How well do first-principles methods describe Na6MnTe4 (P63mc)?

Volume. Calculations give 30.56 Å³/atom with r2SCAN meta-GGA and 29.99 Å³/atom with r2SCAN+rVV10. In the lab it is 31.36 Å³/atom (diffraction).

Lattice constant a. Calculations give 9.977 Å with DFT (PBEsol). Experiment gives 10.14 Å (diffraction).

Lattice constant c. Calculations give 7.578 Å with DFT (PBEsol). Measurements give 7.748 Å.